Computed values

Calculations on Fe2Pd3Ni3 in Pmmm with DFT (LDA) yield a density of states within about 0.2 eV of the Fermi level of 0.860 states/eV per atom, a spin polarisation near the Fermi level of -62.15 %, a shear modulus (Hill average) of 98.02 GPa, a Young's modulus (Hill average) of 257.7 GPa, a largest spin moment on one atom of 3.007 μB and a magnetocrystalline anisotropy (positive for an easy axis) of 0.025 meV/atom.
Calculations on Zr3Sn in P63/mmc, No. 194 with DFT-PBEsol yield a density of states within about 0.2 eV of the Fermi level of 0.836 states/eV per atom.
With DFT-PBEsol, we obtain for Mg2HfPb in P4/mmm, No. 123 ([100]–[001] shear strain: +2.25%) a density of states within about 0.2 eV of the Fermi level of 0.456 states/eV per atom, a mean Fermi velocity of 5.946 10⁵ m/s, an energy relative to the unstrained cell of 1.723 meV/atom and a shear stress of 1.119 GPa.
With DFT (r2SCAN), we obtain for BaRhCoSnSi in Imm2, No. 44 a density of states within about 0.2 eV of the Fermi level of 0.315 states/eV per atom.
With hybrid DFT (HSE06), we obtain for IrPt6Ag3 in P3m1, No. 156 (remark: doubtful) a density of states within about 0.2 eV of the Fermi level of 0.656 states/eV per atom.
With DFT (r2SCAN), we obtain for ZnAuSb in P63mc, No. 186 a density of states within about 0.2 eV of the Fermi level of 0.352 states/eV per atom.
Calculations on Ti2Se in P63/mmc, No. 194 with HSEsol yield a density of states within about 0.2 eV of the Fermi level of 0.413 states/eV per atom.
With AM05, we obtain for LaZnGa3 in I-4m2, No. 119 a density of states within about 0.2 eV of the Fermi level of 0.282 states/eV per atom.
Calculations on SrAg2Sn2 in P4/nmm, No. 129 with r2SCAN+rVV10+SOC (remark: doubtful) yield a density of states within about 0.2 eV of the Fermi level of 0.459 states/eV per atom.
With TPSS, we obtain for InBiS2 in C2/m, No. 12 a density of states within about 0.2 eV of the Fermi level of 0.147 states/eV per atom.
With HSE12s+SOC, we obtain for Sc4PSe3 in I4/mmm, No. 139 (lattice parameters set to Sc4AsSe3 values) a density of states within about 0.2 eV of the Fermi level of 0.344 states/eV per atom.
With hybrid DFT (HSE06), we obtain for Hf2FeN in P63/mmc, No. 194 a density of states within about 0.2 eV of the Fermi level of 0.352 states/eV per atom, a spin polarisation near the Fermi level of 39.35 % and a largest spin moment on one atom of 2.621 μB.
Calculations on CaNi2As2 in P4/nmm, No. 129 with hybrid DFT (HSE06) (remark: doubtful) yield a density of states within about 0.2 eV of the Fermi level of 0.392 states/eV per atom.
Calculations on MnCo4Al2Cd in Pmmm, No. 47 with AM05 yield a density of states within about 0.2 eV of the Fermi level of 0.703 states/eV per atom, a spin polarisation near the Fermi level of 15.86 % and a largest spin moment on one atom of 2.773 μB.
Calculations on Ta2V3W in R-3m, No. 166 with hybrid DFT (HSE06) yield a density of states within about 0.2 eV of the Fermi level of 0.253 states/eV per atom, a shear modulus (Hill average) of 99.70 GPa, a Young's modulus (Hill average) of 263.1 GPa, an elastic constant C11 of 370.2 GPa, an elastic constant C12 of 178.3 GPa and an elastic constant C13 of 176.4 GPa.
Calculations on Ni3AuIn2 in P6/mmm (-2.4% biaxial strain in the (0001) plane, other dimensions held) with DFT (LDA) yield a density of states within about 0.2 eV of the Fermi level of 0.742 states/eV per atom, an energy relative to the unstrained cell of 22.45 meV/atom and a mean in-plane stress, positive in tension of -9.987 GPa.
Calculations on CuPtNi2Al2 in Amm2, No. 38 (uniaxially strained by +0.8% along [001]) with DFT (LDA) yield a density of states within about 0.2 eV of the Fermi level of 0.441 states/eV per atom.
As measured, UIrAl (P-62m) has an ordered moment of 0.93 μB (for U, neutron diffraction). With DFT-PBEsol, we obtain for UIrAl in P-62m, No. 189 a density of states within about 0.2 eV of the Fermi level of 1.645 states/eV per atom, a spin polarisation near the Fermi level of 51.47 % and a largest spin moment on one atom of 1.444 μB.
Calculations on Cr4Ru in I4/m, No. 87 with DFT (r2SCAN) yield a density of states within about 0.2 eV of the Fermi level of 1.086 states/eV per atom.
With DFT (r2SCAN), we obtain for Fe5Ge in P4/mmm, No. 123 a density of states within about 0.2 eV of the Fermi level of 0.522 states/eV per atom, a spin polarisation near the Fermi level of -35.27 %, a shear modulus (Hill average) of 62.07 GPa, a Young's modulus (Hill average) of 164.4 GPa, an elastic constant C11 of 195.8 GPa and an elastic constant C12 of 145.3 GPa.
With optB88-vdW, we obtain for TiNb2Ru4Al in R-3m, No. 166 (under biaxial strain of +2% in the (0001) plane) a density of states within about 0.2 eV of the Fermi level of 0.542 states/eV per atom.
With rSCAN, we obtain for LaRu2FeO6 in R3 a density of states within about 0.2 eV of the Fermi level of 0.991 states/eV per atom, a spin polarisation near the Fermi level of 3.67 % and a largest spin moment on one atom of 3.890 μB.
With DFT-PBEsol, we obtain for Cd3Zn in Fm-3m a density of states within about 0.2 eV of the Fermi level of 0.369 states/eV per atom and a mean Fermi velocity of 15.26 10⁵ m/s.
With HSE06+D3(BJ), we obtain for PdV2S2Se4 in C2/m a density of states within about 0.2 eV of the Fermi level of 0.165 states/eV per atom.
With DFT-PBEsol, we obtain for Au2AgSn4 in R-3m, No. 166 (at 6 GPa) a density of states within about 0.2 eV of the Fermi level of 0.375 states/eV per atom.
Calculations on W3Ta7 in C2/m, No. 12 (lattice parameters set to Nb3Ta7 values) with DFT-PBEsol yield a density of states within about 0.2 eV of the Fermi level of 1.007 states/eV per atom.
With WC, we obtain for Sr2Pt6Sn in C2/m, No. 12 (lattice parameters set to Sr2Ni6Sn values) a density of states within about 0.2 eV of the Fermi level of 0.314 states/eV per atom.
Calculations on ordered MnSe0.5Te0.5 in Pmmn, No. 59 (lattice parameters set to Cd2SeTe values) with BLYP yield a density of states within about 0.2 eV of the Fermi level of 0.344 states/eV per atom, a spin polarisation near the Fermi level of -25.15 % and a largest spin moment on one atom of 4.697 μB.
With DFT (r2SCAN), we obtain for MgGa2Te4 in I422 (at 6 GPa) a density of states within about 0.2 eV of the Fermi level of 0.064 states/eV per atom.
Calculations on Au5Ag4Sb in P3m1, No. 156 with SOGGA yield a density of states within about 0.2 eV of the Fermi level of 0.270 states/eV per atom.
Calculations on Fe2Si in P-3m1 (-1.6% uniaxial strain along [0001]) with DFT (r2SCAN) (remark: doubtful) yield a density of states within about 0.2 eV of the Fermi level of 0.355 states/eV per atom, a spin polarisation near the Fermi level of 76.03 % and a largest spin moment on one atom of 2.755 μB.
With DFT-PBEsol, we obtain for Ru2RhNi2Ti5 in R-3m, No. 166 a density of states within about 0.2 eV of the Fermi level of 0.960 states/eV per atom.